First-principles data

LDA predicts that the (10-11) surface of AlB2 in P6/mmm (14.2 Å film) has a density of states within about 0.2 eV of the Fermi energy of 0.088 states/eV per atom.
SCAN+rVV10 predicts that the (100) surface of YCo2Si2 in I4/mmm (9.6 Å film) has a density of states within about 0.2 eV of the Fermi energy of 0.676 states/eV per atom.
HISS gives a (101)-oriented surface of PdAuIn4 in P4/mmm (14.9 Å slab) a density of states within about 0.2 eV of the Fermi energy of 0.359 states/eV per atom.
r2SCAN predicts that CaGe2P2 in R-3m has a density of states within about 0.2 eV of the Fermi energy of 0.062 states/eV per atom.
r2SCAN predicts that the (110) surface of Ti5Ni3 in P4/mmm (10.5 Å film) has a density of states within about 0.2 eV of the Fermi energy of 1.065 states/eV per atom.
LDA gives a (110)-oriented surface of Fe2Ni5 in C2/c (8.0 Å slab) a density of states within about 0.2 eV of the Fermi energy of 1.038 states/eV per atom, a spin polarisation in the vicinity of the Fermi level of -64.20 % and a highest spin moment of any atom of 2.905 Bohr magnetons.
r2SCAN predicts that SrLa4Se5 in I4/mmm has a density of states within about 0.2 eV of the Fermi energy of 0.526 states/eV per atom.
LDA gives the (010) surface of CaNiAl in Pbcm (3.7 Å film) a density of states within about 0.2 eV of the Fermi energy of 0.683 states/eV per atom.
BEEF-vdW gives a (001) film of Au4Cu2Zn3 (about 12 Å thick (on the ordered crystal's own axes)) a density of states within about 0.2 eV of the Fermi energy of 0.260 states/eV per atom.
WC predicts that a (110)-oriented surface of Heusler HoAu2In (4.9 Å slab) (remark: doubtful: the run may have ended in a false, metastable or unconverged electronic or spin state) has a density of states within about 0.2 eV of the Fermi energy of 4.766 states/eV per atom, a spin polarisation in the vicinity of the Fermi level of -92.38 % and a highest spin moment of any atom of 3.452 Bohr magnetons.
optPBE-vdW predicts that a (10-10)-oriented surface of CuAuO2 in P6_3/mmc (7.7 Å slab) has a density of states within about 0.2 eV of the Fermi energy of 0.541 states/eV per atom and a highest spin moment of any atom of 0.000 Bohr magnetons.
PBEsol gives TbZrSb in I4/mmm a density of states within about 0.2 eV of the Fermi energy of 3.211 states/eV per atom, a spin polarisation in the vicinity of the Fermi level of -74.91 % and a highest spin moment of any atom of 5.958 Bohr magnetons. Experimentally, it has an ordered moment of 5.6 μB (powder, for Tb, 2 K, neutron diffraction).
LDA gives a (100)-oriented surface of Ni5Zn2As in I4/mmm (9.0 Å slab) a density of states within about 0.2 eV of the Fermi energy of 0.856 states/eV per atom.
r²SCAN+SOC gives a (10-10)-oriented surface of RhCu5 in R32 (6.4 Å slab) a density of states within about 0.2 eV of the Fermi energy of 0.553 states/eV per atom.
r²SCAN+SOC predicts that a (100)-oriented surface of Rh2Ge in Pnma (8.1 Å slab) has a density of states within about 0.2 eV of the Fermi energy of 0.762 states/eV per atom.
HSE06 predicts that the (111) surface of Zr2Ir6B in Fm-3m (9.3 Å film) has a density of states within about 0.2 eV of the Fermi energy of 0.254 states/eV per atom.